Simulation summary

We ran r²SCAN on LuZn3P3 (P63/mmc) and found that its density is 5.81 g/cc, its formation energy with respect to competing phases is -4 meV per atom and its cohesion energy is 3.41 eV per atom.
When Ba2BiNbO6 (R-3) is calculated with HSE, the calculated energy band gap is 3.11 eV. In experiments on Ba2BiNbO6 (double perovskite, R-3), the band gap is 2.8 eV (film, 300 K, UV-vis-NIR absorption).
When a (111)-oriented surface of elpasolite cesium silver indium chloride is calculated with r²SCAN, the valence band maximum below the vacuum level is 6.15 eV.
When Cr3B4 (Immm) is calculated with r2SCAN, harmonic, the maximum phonon frequency (r2SCAN) is 944 1/cm, the DFT (r2SCAN) frequency of the lowest-lying period-doubling lattice mode (imaginary taken as negative) is 133 1/cm, the edge wavenumber ratio ν_high/ν_low for the first gap in the r2SCAN lattice vibration spectrum (1 in the absence of a gap) is 1.37 and the harmonic ρc_v(298 K) from r2SCAN is 3.307 MJ/(m³·K).
We ran linear response in r2SCAN on LaRhCd3 (P2_1/m) and found that its λ is 0.41.
We ran r2SCAN+rVV10 on a (11-20)-oriented surface of AcGaN (R-3m) and found that its E_surf is 1.12 J/m2.
When Ti6RhGa5 (P4/mmm) is calculated with r²SCAN, the V/N is 15.4 A^3/atom.
When Sr2Ga2O5 (Pbca) is calculated with r2SCANh, the ΔH_f is -2.61 eV per atom.
When the (210) surface of SbTe3 (P4/mmm) is calculated with r2SCAN+rVV10, the vacuum work function is 4.65 eV.
We ran r²SCAN on a (0001)-oriented surface of LiCo6Ge6 (P6/mmm) and found that its E_surf is 1.49 J/m2.
We ran r2SCAN+rVV10 on CsSb5S8 (Cm) and found that its ΔH_f is -0.45 eV per atom.
When CuNiMnO4 (P4122) is calculated with r2SCAN+U, the density is 5.67 g/cc and the formation energy with respect to competing phases is 42 meV per atom.